BaMgCo5P2 (P4/mmm)
functional: MACE-MPA-0 (machine-learned potential)
polycrystalline shear modulus in the Voigt-Reuss-Hill approximation: 41.29 GPa
modulus of elasticity (Hill average): 108.4 GPa
elastic stiffness c11: 164.6 GPa
elastic stiffness c12: 42.79 GPa
elastic stiffness c13: 84.90 GPa
elastic stiffness c33: 116.0 GPa

trigonal Hf₇TaN₄ (#156), under biaxial strain of +1.6% in the (0001) plane, other dimensions fixed
functional: r2SCAN
average nearest-neighbor distance: 2.265 Å
minimum distance from N to its nearest neighbors: 2.229 Å
first-shell N bond distance (max.): 2.290 Å

trigonal Ti₂WTa₃C₆ (#164), uniaxial strain ε = -0.5% along [11-20]
functional: r2SCAN+rVV10
average volume per atom: 10.6 Å³ per atom

8H-carborundum (#186), (11-20) biaxial strain, ε = -0.8%
functional: WC
electron effective mass m*: 0.37 m_0
expt.: unstrained SiC (phase not stated): electron mass = 0.6 m_e (mean value)

AgZnBi (C2/m), -1.2% biaxial strain in the (010) plane
functional: PBEsol
average DOS within approximately ±0.2 eV of the Fermi level: 0.234 states/eV per atom
E_strained − E_unstrained: 1.789 meV atom⁻¹
average in-plane stress (tensile positive): -1.061 GPa

rhombohedral TiMgH₆ (#148)
functional: RPA@r2SCAN
remark: doubtful: it includes the strain energy of another functional's geometry
formation enthalpy: 0.23 eV atom⁻¹

Pt2NiAgCo8 (P2/m), +2% uniaxial strain along [010], other dimensions held
functional: HISS
calculated electronic band gap: 0.00 eV

Ti2Co7 (C2/m)
functional: r2SCAN+rVV10
remark: doubtful
average DOS within approximately ±0.2 eV of the Fermi level: 0.890 states/eV per atom
degree of spin polarisation around E_F: -47.19 %
maximum local spin moment: 1.822 Bohr magnetons

rhombohedral TiAl₂MnO₆ (#146)
functional: HSE06
remark: not the ground state
elastic stiffness c44: 92.25 GPa
maximum local spin moment: 4.310 Bohr magnetons
ν_H: 0.291
polycrystalline longitudinal sound velocity: 8.955 km s⁻¹
polycrystalline shear wave velocity: 4.859 km s⁻¹
elastic-constant Debye temperature T_D: 762.6 K

monoclinic Sn₄CoPd₂ (#12), (001) biaxial strain, ε = -1.5%
functional: PET-MAD-S 1.6 (machine-learned potential)
average volume per atom: 19.6 Å³ per atom

tetragonal AuUSb₂ (#129)
functional: BEEF-vdW
remark: not the ground state
average DOS within approximately ±0.2 eV of the Fermi level: 1.499 states/eV per atom
degree of spin polarisation around E_F: 85.63 %
maximum local spin moment: 2.481 Bohr magnetons

MnFe2PdCo2 (P4mm)
functional: rVV10
average DOS within approximately ±0.2 eV of the Fermi level: 0.652 states/eV per atom
degree of spin polarisation around E_F: -40.86 %
maximum local spin moment: 3.466 Bohr magnetons
magnetocrystalline anisotropy energy (MAE, easy axis positive): 0.048 meV atom⁻¹
volumetric magnetocrystalline anisotropy K_mc (positive for easy axis, negative for easy plane): 0.608 MJ/m³
orbital magnetic moment μ_L of the most magnetic species: 0.021 Bohr magnetons

Sc3AsS3 (Cm)
functional: HSE06
threshold energy for strong absorption (10 per micrometer): 3.080 eV
reflectivity R(λ = 589 nm): 17.11 %
refractive index at 589 nm: 2.411
k (589 nm): 0.000
refractive index at 193 nm: 1.576
k (193 nm): 1.545

monoclinic GaYSc₆N₈ (#5)
functional: rSCAN
orientationally averaged effective hole mass (harmonic average): 0.380 m_0

monoclinic NbTl₂Br₆ (#12)
functional: PBEsol
average volume per atom: 30.0 Å³ per atom

ScSbSTe2 (Imm2)
functional: r2SCAN
average DOS within approximately ±0.2 eV of the Fermi level: 0.366 states/eV per atom

triclinic As₂S₃ (diarsenic trisulfide) (#2), uniaxial strain ε = +0.5% along [010]
functional: HSE06+D3
calculated electronic band gap: 2.82 eV
expt.: unstrained As2S3 (amorphous): optical gap = 2.41 eV (295 K, Tauc plot)

tetragonal HfCa₂GeO₆ (#87)
functional: TASK
remark: doubtful
orientationally averaged effective hole mass (harmonic average): 1.972 m_0

orthorhombic CuSrO₂ (#63)
functional: PBEsol+SOC
magnetic moment per atom: 0.08 μB per atom

orthorhombic GeSi₃O₈ (#65)
functional: PBEsol
density: 4.785 g/cm3
average nearest-neighbor distance: 1.783 Å
cell parameter a: 5.988 Å
length of lattice vector b: 6.033 Å
cell parameter along the c axis: 5.474 Å
average Ge-site bond length (6 nearest neighbors): 1.872 Å

Sc3AsSeS (Imm2), -1% biaxial strain in the (001) plane
functional: r2SCAN
average volume per atom: 19.3 Å³ per atom

orthorhombic InGaO₃ (#63)
functional: PBEsol
average volume per atom: 10.3 Å³ per atom
expt.: InGaO3 (P63/mmc): volume = 11.42 Å³/atom (diffraction)

orthorhombic NbV₂B₄ (#71)
functional: MS-B86bl
remark: doubtful: it includes the strain energy of another functional's geometry
formation enthalpy: -0.81 eV atom⁻¹

monoclinic Nb₃TaAs₂P₂ (#5)
functional: PBEsol
average DOS within approximately ±0.2 eV of the Fermi level: 0.138 states/eV per atom

TiNi3Au2 (Cmmm)
functional: PBEsol
remark: without LO-TO splitting
top zone-centre optical mode: 271 1/cm

Ta2NbMo6 (C2/m)
functional: r2SCAN
formation enthalpy: -0.11 eV atom⁻¹

orthorhombic In₄BaO₇ (#59)
functional: HSE06
calculated electronic band gap: 2.79 eV

tetragonal Ga₂Al₃N₅ (#119)
functional: PBEsol
wavenumber of the lowest-lying optical phonon at the Brillouin zone centre (negative if imaginary): 154.1 1/cm

tetragonal RhHf (#123)
functional: WC
average DOS within approximately ±0.2 eV of the Fermi level: 0.947 states/eV per atom
average v_F: 5.085 10⁵ m/s

tetragonal Fe₂C (diiron carbide) (#140)
functional: PBEsol
magnetic moment per atom: 1.09 μB per atom
expt.: Fe2C (χ, C2/c): saturation moment per atom = 1.17 μB

tetragonal ZnSnPbS₃ (#107)
functional: PBEsol
average DOS within approximately ±0.2 eV of the Fermi level: 0.095 states/eV per atom

trigonal In₄CuCo₃ (#156)
functional: HSE06
remark: doubtful: it includes the strain energy of another functional's geometry
formation enthalpy: 0.22 eV atom⁻¹